Calculated properties

According to the Hubbard-I limit (on PBEsol, with multiplets scaled to measurement), neodymium dititanate (P21, no. 4) has a Hubbard-I f-ion valence of 3 and an energy to transfer an electron from the valence band to the f shell (Hubbard-I) of 5.4 eV. According to the Hubbard-I limit (on PBEsol, with multiplets scaled to measurement), LiSmS2 (R-3m, no. 166) has a Hubbard-I f-ion valence of 3 and an energy to transfer an electron from the valence band to the f shell (Hubbard-I) of 2.7 eV.